DFT results

* ZrSc2SrO6 (space group P4/mmm), at 3 GPa: MACE-MPA-0 (machine-learned potential) average volume per atom 12.8 Å³/atom
* TiZrPb2O6 (space group R3m), -0.8% biaxial strain in the (0001) plane: LDA average volume per atom 12.8 Å³/atom
* rock-salt GeTe: PBEsol average volume per atom 25.7 Å³/atom; vs experiment: volume = 26.81 Å³/atom (diffraction)
* Sr3ZrSn2O9 (space group Cmmm): PBE average volume per atom 14.1 Å³/atom
* ordered PbS0.5Te0.5 (space group Pm): PET-OMAD-S (machine-learned potential) average volume per atom 31.0 Å³/atom
* AlGaSc2O6 (space group P-6m2): LDA average volume per atom 10.4 Å³/atom
* ZrCl4 (space group P2/c), +1.5% biaxial strain in the (010) plane: LDA average volume per atom 25.3 Å³/atom; vs experiment: unstrained ZrCl4 (P2/c): volume = 27.82 Å³/atom (diffraction)
* Hf3ZrNb2N6 (space group P-3m1): PBEsol average volume per atom 11.2 Å³/atom